Computed values

Within HSE06, the (001) surface of Ti2Ta2Zn (space group Fmmm) (11.0 Å film) is found to have a calculated electronic band gap of 0.00 eV.
Within HSE06, a neutral Zr_Ta center in Zr₃TaN₄ (space group #166) (32-atom cell) is found to have a near-Fermi-level density of states (DOS, window half-width ≈ 0.4 eV) of 0.290 states/eV per atom.
Within HISS, the Ba₉Ga₄ (101) surface (space group #87) (10.4 Å film) (remark: doubtful: it includes the strain energy of another functional's geometry) is found to have an E_surf of 0.28 J/m^2.
Within PBEsol, LiCo₆Ge₆ (space group #191) is found to have a mean atomic volume of 12.5 A^3/atom. When it is measured, the volume is 13.12 Å³/atom (diffraction).
the Ta₃WMo₂ (101) surface (space group #123) (9.1 Å film) was studied in r²SCAN, where its near-Fermi-level density of states (DOS, window half-width ≈ 0.2 eV) equals 0.800 states/eV per atom.
Within r²SCAN, Au₃Cu₇ (space group #12) is found to have a near-Fermi-level density of states (DOS, window half-width ≈ 0.2 eV) of 0.271 states/eV per atom.
A neutral V_Au center (next to 12 Au) in CaAu₇ (space group #225) (32-atom cell) was studied in PBEsol, where its near-Fermi-level density of states (DOS, window half-width ≈ 0.4 eV) equals 0.339 states/eV per atom.
A S_Se center (next to 2 Sn and 1 V) in a sheet of VSnSe₄ (4.17% S) was studied in r²SCAN, where its total spin magnetic moment of the cell equals 6.458 μB.
Within PBEsol, a neutral V_Ag center in Pd₆Au₂Ag (space group #12) (36-atom cell, from the pure elements) is found to have an E_form of 1.52 eV.
A vanadium-for-Pb substitution (site 1 of 2) in NaIrPb₂O₆ (space group #146) (1 in 6) was studied in PBEsol, where its substitutional energy equals -3.47 eV.
Ti₄Ru (space group #2) was studied in OFR2, where its near-Fermi-level density of states (DOS, window half-width ≈ 0.4 eV) equals 1.240 states/eV per atom.
Within HISS, the Cu₂Sb₃ (112̄0) surface (space group #167) (14.0 Å film) is found to have an E_vac − E_F of 4.77 eV.
Within BLYP, Li substituting for W in tetragonal WO3 (space group P4/ncc) (1 in 8) (remark: doubtful: the moment doesn't fit the electron count, so bands are partly filled on this k-mesh) is found to have a calculated widest DOS gap near the Fermi level E_F of 1.025 eV and a calculated energy gap between occupied and unoccupied states of 0.000 eV. In the lab, undoped WO3 (monoclinic, P21/c) shows a band gap of 2.8 eV.
A neutral V_Zn center in PtCu₆Zn (space group #123) (32-atom cell) was studied in HSE06, where its near-Fermi-level density of states (DOS, window half-width ≈ 0.4 eV) equals 0.214 states/eV per atom.
Ti₇C₃N₄ (space group #166) was studied in PET-OMAD-S (machine-learned potential), where its ΔH_f equals -1.57 eV per atom.
Ge₆SnSe₈ (space group #148) was studied in r²SCAN+rVV10, where its mean atomic volume equals 25.9 A^3/atom.